Simulation summary

M11-L run on stannite Cu2ZnSiTe4 [I-42m], +1.5% uniaxial strain along [110] finished: theoretical minimum direct band gap = 0.821 eV [observed: unstrained Cu2ZnSiTe4 (tetragonal, I-42m): band gap = 1.47 eV]
DFT-HSE06 run on NaCuAl2Se4 [I-4] finished: theoretical band gap E_g = 2.68 eV
PET-OMAD-S (machine-learned potential) run on tetragonal Ga2NbTa2 [P4/mbm] finished: elastic constant C44 = 125.3 GPa, Poisson's ratio from the Hill-averaged bulk and shear moduli = 0.261, isotropic aggregate V_P = 5.083 km/s, polycrystalline shear wave velocity = 2.890 km/s, Debye temperature from elastic constants = 377.5 K
MACE-MPA-0 (machine-learned potential) run on Ba2Sr2InGa3Al4 [I4mm] finished: lowest optical-branch frequency at the BZ center (negative for an imaginary mode) = 58.14 1/cm
PET-OMat-S (machine-learned potential) run on trigonal As2Cu2PbSr [P-3m1], on the lattice of SrBaCu2As2 (remark: without LO-TO splitting) finished: highest phonon wavenumber at q = 0 (without LO–TO splitting) = 164 1/cm
DFT-HSE06 run on tetragonal Al2BLaRu2 [P4/mmm] finished: ΔH_f = -0.79 eV per atom
DFT-HSE06 run on tetragonal Mo2Ru4Si5Ti [I4/mmm] finished: N(E) within ~0.4 eV of E_F = 0.394 states/eV per atom
rSCAN run on hexagonal CCdTa2 [P6_3/mmc] finished: N(E) within ~0.2 eV of E_F = 0.281 states/eV per atom
DFT-r2SCAN run on tetragonal Ca3Cu2Ga [P4/mmm] (remark: without LO-TO splitting) finished: highest phonon wavenumber at q = 0 (without LO–TO splitting) = 188 1/cm
rVV10 run on 4Hb-S2Ta, +1% biaxial strain in the (0001) plane, other dimensions held (remark: without LO-TO splitting) finished: highest phonon wavenumber at q = 0 (without LO–TO splitting) = 374 1/cm [observed: unstrained S2Ta (2H, P63/mmc): highest zone-centre phonon = 404 cm⁻¹ (single crystal, 300 K, Raman spectroscopy)]
DFT-r2SCAN run on rhombohedral Ge2Si2Sn [R3m] finished: volume per atom = 24.0 Å³ per atom
DFT-PBEsol run on orthorhombic Nb3V2Zn [Cmmm] finished: volume per atom = 15.4 Å³ per atom